Simulation summary

## wolframite-type NiWO4
mBJ results
largest atomic spin magnetic moment: 1.797 μB
measured: ordered moment = 2.25 μB (single crystal, for Ni, single-crystal neutron diffraction)

## BaPbMnO4 in I4mm
vdW-DF results
largest atomic spin magnetic moment: 2.467 μB

## Fe2P2O7 in P21/c
DFT (LDA) results
largest atomic spin magnetic moment: 3.501 μB

## GdNbO4 in C2/c
DFT (r2SCAN) results
largest atomic spin magnetic moment: 6.750 μB

## U3O8 in P-31m, +5.4% shear strain between [1-100] and [11-20]
DFT (r2SCAN) results
largest atomic spin magnetic moment: 0.898 μB
strain energy E_s: -6.498 meV/atom
shear stress: 2.888 GPa

## C4H12Br4FeP in F-43m, (001) biaxial strain, ε = -1%
rVV10 results
largest atomic spin magnetic moment: 3.671 μB
strain energy E_s: 0.188 meV/atom
mean in-plane normal stress in the tension-positive convention: -0.207 GPa

## MnCN2 in R-3m
DFT-PBEsol results
largest atomic spin magnetic moment: 4.218 μB

## LaMnSbO6 in P312, -1% biaxial strain in the (0001) plane
hybrid DFT (HSE06) results
largest atomic spin magnetic moment: 2.750 μB

## AuCuFe2O4 in P-6m2
DFT (r2SCAN) results
largest atomic spin magnetic moment: 4.100 μB

## Eu2AgGa7 in P-4m2
PBE+U results
largest atomic spin magnetic moment: 6.730 μB

## CuMoO4 in Cmcm, +2.4% uniaxial strain along [100]
optB88-vdW results
largest atomic spin magnetic moment: 0.584 μB

## LaCrCl2F4 in I4/mmm, antiferromagnetic order between adjacent (101) planes
PBEsol+U results
largest atomic spin magnetic moment: 2.891 μB

## RbTiBr3 in P63/mmc, (11-20) biaxial strain, ε = -2.4%
hybrid DFT (HSE06) results
remark: doubtful: the k-mesh, or the interpolation on it, may be too coarse
largest atomic spin magnetic moment: 0.756 μB

## GaVSe4 in P1
hybrid DFT (HSE06) results
largest atomic spin magnetic moment: 1.800 μB

## 1:2 ordered perovskite Ba3NiNb2O9, uniaxially strained by -1.5% along [11-20]
hybrid DFT (HSE06) results
largest atomic spin magnetic moment: 1.742 μB
measured: unstrained Ba3NiNb2O9 (P-3m1): ordered moment = 1.81 μB (for Ni, 2 K, neutron powder diffraction)

## C16H24F4CuN2 in C2
DFT (LDA) results
largest atomic spin magnetic moment: 0.657 μB

## V2TiS4Se2 in P3m1, fixed V2CrS4Se2 cell
hybrid DFT (HSE06) results
largest atomic spin magnetic moment: 1.130 μB

## MnPd5Bi in P4/mmm, parallel spin alignment
DFT-PBEsol results
largest atomic spin magnetic moment: 3.867 μB
average DOS within approximately ±0.4 eV of the Fermi level: 0.480 states/eV per atom
spin polarisation of the electronic states near the Fermi level: 22.97 %

## Ag2Cr3NbS8 in R-3m, spins parallel
DFT (r2SCAN) results
largest atomic spin magnetic moment: 2.844 μB

## Sr2CuF6 in Cmce, uniaxially strained by -1% along [100]
DFT-PBEsol results
largest atomic spin magnetic moment: 0.699 μB
strain energy E_s: 0.528 meV/atom
longitudinal stress in uniaxial tension (+) or compression (−): -0.952 GPa

## CsRbMgCrH6 in P3m1, antiferromagnetic order between adjacent (0001) planes
HSEsol results
largest atomic spin magnetic moment: 1.998 μB

## TlCoCl3 in P63/mmc, spins up-down-up-down
DFT-PBEsol results
largest atomic spin magnetic moment: 2.243 μB
total energy relative to the calculation initialised with parallel magnetic moments: 119.2 meV per Co atom
average DOS within approximately ±0.4 eV of the Fermi level: 0.862 states/eV per atom

## ZrCrSb in Pnma, +1.6% axial strain along [010] at fixed cross-section
TM results
largest atomic spin magnetic moment: 3.060 μB

## CuCr4AlSe8 in F-43m
optB86b-vdW results
largest atomic spin magnetic moment: 2.912 μB

## CsMnCl3 in Pm-3m, -3% biaxial strain in the (001) plane
DFT (LDA) results
largest atomic spin magnetic moment: 4.353 μB

## MnGe4S5 in I4, FM state
SCAN+rVV10 results
largest atomic spin magnetic moment: 4.354 μB

## Ba2OsBiO6 in R-3
hybrid DFT (HSE06) results
largest atomic spin magnetic moment: 2.222 μB

## Cu2MnGa in Fm-3m, spins parallel
DFT-PBEsol results
largest atomic spin magnetic moment: 3.266 μB
average DOS within approximately ±0.4 eV of the Fermi level: 0.366 states/eV per atom
spin polarisation of the electronic states near the Fermi level: -6.77 %

## Cu4As6N12O in I-43m
MS1 results
largest atomic spin magnetic moment: 0.597 μB

## C14H12CoN2O10 in P-1
hybrid DFT (HSE06) results
largest atomic spin magnetic moment: 2.705 μB

## CuV2O6 in P-1
TASK results
largest atomic spin magnetic moment: 0.652 μB
measured: ordered moment = 0.7 μB (triclinic, for Cu, 0 K, powder neutron diffraction with NMR extrapolation)

## MnSnCl6 in P312
WC results
remark: not the ground state
largest atomic spin magnetic moment: 4.236 μB